InO<sub>6</sub>ScY<sub>2</sub> [R3] was studied in r2SCAN0, where its calculated min. direct gap equals 6.777 eV.

A sheet of WTe2 was studied in GGA-PBEsol, where its calculated min. direct gap equals 1.184 eV.

BiLi<sub>2</sub>O<sub>6</sub>Sb [R3] was studied in GGA-PBE, where its calculated min. direct gap equals 1.299 eV.

Within r²SCAN, Ba<sub>3</sub>O<sub>9</sub>Ti<sub>2</sub>Zr [Pmm2] is found to have a calculated min. direct gap of 2.978 eV.

Within HSE06@PBE, KNaS [Pnma] is found to have a calculated min. direct gap of 3.681 eV.

Within HSE, ordered Hf<sub>0.5</sub>Ti<sub>0.5</sub>O<sub>2</sub> [C2/m] is found to have a calculated min. direct gap of 4.553 eV.

ordered CdS<sub>0.5</sub>Se<sub>0.5</sub> [P-6m2] (+2.4% biaxial strain in the (0001) plane) was studied in PBEsol+D3, where its calculated min. direct gap equals 0.197 eV.

O<sub>8</sub>ScSi<sub>2</sub>Ta [I-4m2] was studied in HSE, where its calculated min. direct gap equals 5.473 eV.

ScInGa2O6 [P3m1] (at 6 GPa) was studied in GW (G₀W₀@PBE), where its calculated min. direct gap equals 3.655 eV.

Measurements on unstrained SrTiO3 (Pm-3m) find a smallest direct gap of 3.74 eV (photoelectrolysis quantum efficiency). cubic STO (-1.6% biaxial strain in the (001) plane) was studied in GGA-PBEsol, where its calculated min. direct gap equals 2.195 eV.

Within vdW-DF-C09, AlB<sub>3</sub>N<sub>4</sub> [Imm2] is found to have a calculated min. direct gap of 2.803 eV.

Within PBE0, marcasite-type osmium diphosphide is found to have a calculated min. direct gap of 2.566 eV.

Within rSCAN, BiLaO<sub>3</sub> [R3c] is found to have a calculated min. direct gap of 3.674 eV.

C<sub>4</sub>PbSi<sub>3</sub> [P3m1] was studied in GW (G₀W₀@PBE), where its calculated min. direct gap equals 1.837 eV.

As measured, NaBiS2 (alloy, Fm-3m) has a band gap of 1.4 eV (nanostructure, optical absorption). sodium bismuth sulfide [R-3m] was studied in GW (G₀W₀@PBE), where its calculated min. direct gap equals 2.286 eV.

Within HSE06@PBE, cristobalite-type boron phosphate (-1.6% biaxial strain in the (001) plane) is found to have a calculated min. direct gap of 9.776 eV.

ordered W<sub>0.25</sub>Mo<sub>0.75</sub>O<sub>3</sub> [Pm] was studied in r2SCAN+rVV10, where its calculated min. direct gap equals 2.803 eV.

CsReS<sub>4</sub> [I4<sub>1</sub>/amd] was studied in GGA-PBEsol, where its calculated min. direct gap equals 1.194 eV.

Within PBE0@PBE, SnGeS4 [I-4] (+0.8% uniaxial strain along [100]) is found to have a calculated min. direct gap of 3.783 eV.

Within GGA-PBEsol, O<sub>6</sub>Pb<sub>2</sub>SnTi [P4mm] (+2.4% biaxial strain in the (110) plane) is found to have a calculated min. direct gap of 2.164 eV.

Within LDA, vacancy-ordered double perovskite rubidium hexachlorotellurate is found to have a calculated min. direct gap of 2.732 eV.

When AlN (F-43m) is measured, the smallest direct gap is 5.93 eV (film, spectroscopic ellipsometry). Within GW (G₀W₀@PBE), 3C-aluminum nitride (-2% biaxial strain in the (111) plane) is found to have a calculated min. direct gap of 5.778 eV.

CdHgMg<sub>2</sub>Te<sub>4</sub> [Cm] was studied in GGA-PBE, where its calculated min. direct gap equals 1.046 eV.

Within HSE, a sheet of WMoS4 (remark: doubtful: the k-points may have missed a band edge, or a crossing of bands) is found to have a calculated min. direct gap of 0.278 eV.

Within HSE, O<sub>6</sub>SnSr<sub>2</sub>Ti [I4/m] (at 6 GPa) is found to have a calculated min. direct gap of 5.061 eV.

GeIn<sub>2</sub>O<sub>7</sub>Si [Cm] was studied in HSE06@PBE, where its calculated min. direct gap equals 4.274 eV.

Within GGA-PBE, I<sub>2</sub>O<sub>2</sub>SrZr [P4mm] is found to have a calculated min. direct gap of 2.132 eV.

Experimentally, In0.25Ga0.75N (alloy, wurtzite, P63mc) has a band gap of 2.71 eV (film, spectroscopic ellipsometry). Within mBJ, ordered In<sub>0.25</sub>Ga<sub>0.75</sub>N [P3m1] is found to have a calculated min. direct gap of 1.800 eV.

K2AgSbBr6 [Fm-3m] (at 1 GPa) was studied in GGA-PBEsol, where its calculated min. direct gap equals 1.851 eV.

Ge<sub>2</sub>Sc<sub>2</sub>Te<sub>5</sub> [P-3m1] (-0.5% biaxial strain in the (11-20) plane) was studied in HSE, where its calculated min. direct gap equals 1.065 eV.

Within HSE06@PBE, Na<sub>2</sub>NbO<sub>6</sub>Ta [R-3] is found to have a calculated min. direct gap of 4.244 eV.

Within HSE, KRbAl2Ge2O8 [P3] (+1% biaxial strain in the (0001) plane) is found to have a calculated min. direct gap of 5.396 eV.